First-principles data

According to r2SCAN, Cu8Mn(301) surface in #139 has an electron work function of 4.74 eV. According to r²SCAN with independent particles and HSE06's gap, BaAl2O7B2 in #155 (gap: HSE06, wavelength: 420, thickness: 500) has a difference in optical absorption threshold between polarizations of 1.23 eV, a linear absorption coefficient at a wavelength of 420 nm of 0.00 per μm, a maximum theoretical power conversion efficiency (PCE) of a solar absorber layer 500 nm thick of 0.0 %, an IPA optical dielectric constant of 2.37 and a reciprocal dispersive power of 68.3. In the lab, it shows an electronic permittivity of 2.3 (along c, square of the refractive index at the longest measured wavelength). At the r²SCAN+rVV10 level, ScSbS3 in Pnma (temperature: 300) shows a lattice contribution to the c-axis thermal conductivity at room temperature from Boltzmann transport theory at the r2SCAN level of 1.10 W m⁻¹ K⁻¹. At the HSEsol level, AlCdSbTe in #9 (remark: without LO-TO splitting) shows a highest Γ-point phonon frequency of 338 cm-1. According to r²SCAN+rVV10, Pt7Mg in #225 has a heat of formation of -0.34 eV/atom. In experiments on Pt7Mg (Fm-3m), the formation enthalpy is -211.2 kJ/mol, or -0.2736 eV/atom (powder, 298 K, solution calorimetry in liquid tin). At the Boltzmann equation in the hybrid HSE06, with Te's mass set to 28.1 level, Sc2SiTe in #166 (temperature: 300, mass of: Te, mass: 28.1) (remark: without scattering by electrons; metallic, and in good metals electrons carry most of the heat; the lattice part leaves out scattering by electrons, so may be too high) shows a κph,b (300 K, HSE06 BTE, modified mass for one atomic species) of 18.67 W m⁻¹ K⁻¹ and a κph parallel to c at room temperature from the Peierls–Boltzmann equation at the HSE06 level, with one element assigned a different mass of 16.77 W m⁻¹ K⁻¹. According to r2SCAN, ZrCuNaSe3 in #62 has a crystallographic density Dx of 5.10 g/cm3, a formation energy ΔEcp relative to the most competing phases of -25 meV atom⁻¹ and an E_coh per atom of 4.29 eV/atom. According to r2SCAN, Nb2TiC3(131) surface in #12 has a surface energy σ of 1.65 J m-2. According to Boltzmann equation in PET-OMat, on a structure that the potential relaxed and DFT didn't, tetragonal sodium tetrahydroaluminate (temperature: 300) has a coherence (tunnelling) conductivity normalised to total κL at room temperature (BTE, MLIP force constants) of 17.00 %, a fraction of the scattering of heat-carrying phonons arising from four-phonon (4ph) processes at room temperature in a Boltzmann transport calculation with a machine learning interatomic potential (MLIP) of 18.0 %, a Λ50 at room temperature (phonon BTE, MLIP) of 4.4 nm, a κ_lat (a axis, 300 K, MLIP-BTE) of 2.30 W m⁻¹ K⁻¹, a lattice thermal conductivity along the b axis at room temperature from the Boltzmann transport equation with a machine-learning potential of 2.30 W m⁻¹ K⁻¹ and a c-axis lattice thermal conductivity at room temperature from the Boltzmann transport equation with a machine-learned potential of 1.77 W m⁻¹ K⁻¹. According to HSE06, without spin-orbit coupling, DyRbO2 in #166 (remark: 4f levels left out) has a calculated bandgap of the photodiode absorber of 5.08 eV. At the full matrix elements in PBEsol, on HSE06's bands level, ordered In0.25Al0.75Sb in #215 shows a full-matrix-element electron mobility of 690 cm²/Vs. At the HSE06 with spin-orbit coupling where it matters, averaged at 300 K, over all directions level, CuYBaTe3 in #63 shows a ⟨mh*⟩ (HSE06) of 0.38 m_e. At the HSE06 level, Hg2CdTe2S in Imm2 shows a calculated VBM–CBM gap of 0.43 eV. At the r2SCAN level, Zr4SiC3 in #63 shows a width of the photon-energy range with indefinite permittivity of 0.00 eV, a chroma C* of 8, a lightness L* of 75.2, a CIELAB red–green component of -1, a colour coordinate b* of 8 and a minimum plasma energy over polarizations of 1.41 eV. According to strained cells' levels (r²SCAN, without spin-orbit coupling), Na2PdO2 in Immm has a deformation potential E_def of the valence band of 1.6 eV. According to r2SCAN, Re5MoTi4(201) surface in #123 has a surface energy σ of 3.36 J m-2.